Crystal; Space group; Case; Theory; Remark; Result; measured
body-centered cubic Ag; -; -; LDA; doubtful; "density of states within about 0.2 eV of the Fermi level 0.271 states/eV per atom; energy relative to the fcc structure 48.29 meV/atom"; -
Ag3Mn2Pd3; #107; +1.5% [001] uniaxial strain, lateral dimensions fixed; PBE; -; "density of states within about 0.2 eV of the Fermi level 0.347 states/eV per atom; spin polarisation near the Fermi level -7.62 %; largest spin moment on one atom 4.034 μB; energy relative to the unstrained cell 1.376 meV/atom; uniaxial stress, positive in tension 2.262 GPa"; -
face-centered cubic Li; -; -; BLYP; -; "density of states within about 0.2 eV of the Fermi level 0.492 states/eV per atom; mean Fermi velocity 7.904 10⁵ m/s; Drude plasma energy (mean over directions) 6.707 eV; resistivity times mean free path, ρλ (mean over directions) 9.201 10⁻¹⁶ Ω m²; energy relative to the bcc structure -6.48 meV/atom"; Li (Im-3m): plasma energy = 6.4 eV (Drude fit to optical data)
TiTaSiGe; Pmmm; -1% uniaxial strain along [100]; LDA; -; density of states within about 0.2 eV of the Fermi level 0.472 states/eV per atom; -
HfSi4Ti3; #6; -; PBEsol; -; density of states within about 0.2 eV of the Fermi level 0.293 states/eV per atom; -
B2C2HgLi; #164; -; rVV10; -; density of states within about 0.2 eV of the Fermi level 0.238 states/eV per atom; -
Hg2STe; #166; -; PBE; -; "density of states within about 0.2 eV of the Fermi level 0.497 states/eV per atom; mean Fermi velocity 5.213 10⁵ m/s"; -
FeNi3Si2; #164; -; PBEsol; -; "density of states within about 0.2 eV of the Fermi level 0.584 states/eV per atom; spin polarisation near the Fermi level -10.12 %; largest spin moment on one atom 0.897 μB"; -
CCd3Se; #47; fixed Cd3CTe cell; PBE; -; density of states within about 0.2 eV of the Fermi level 0.211 states/eV per atom; -
As2NaSn2; #166; -; LDA; -; density of states within about 0.2 eV of the Fermi level 0.324 states/eV per atom; -
Mo2Nb; #164; -; PBEsol; -; "density of states within about 0.2 eV of the Fermi level 0.875 states/eV per atom; mean Fermi velocity 5.899 10⁵ m/s"; -
Co2Ni2Ag; R-3m; -; r²SCAN; -; "density of states within about 0.2 eV of the Fermi level 1.000 states/eV per atom; spin polarisation near the Fermi level -73.55 %; largest spin moment on one atom 2.005 μB"; -
Co2MoSi2V; #115; -; PBE; doubtful; density of states within about 0.2 eV of the Fermi level 0.962 states/eV per atom; -
Nb2PbS; #44; -; PBEsol; -; "density of states within about 0.2 eV of the Fermi level 0.718 states/eV per atom; mean Fermi velocity 2.719 10⁵ m/s"; -
Fe2MnNi5; #21; (001) in-plane biaxial strain of +1%; PBEsol; -; "density of states within about 0.2 eV of the Fermi level 0.931 states/eV per atom; spin polarisation near the Fermi level -43.12 %; largest spin moment on one atom 2.980 μB; energy relative to the unstrained cell 2.548 meV/atom; mean in-plane stress, positive in tension 3.712 GPa"; -
LaPd3; #221; fixed ScPd3 cell; PBEsol; -; "density of states within about 0.2 eV of the Fermi level 0.208 states/eV per atom; mean Fermi velocity 8.195 10⁵ m/s"; -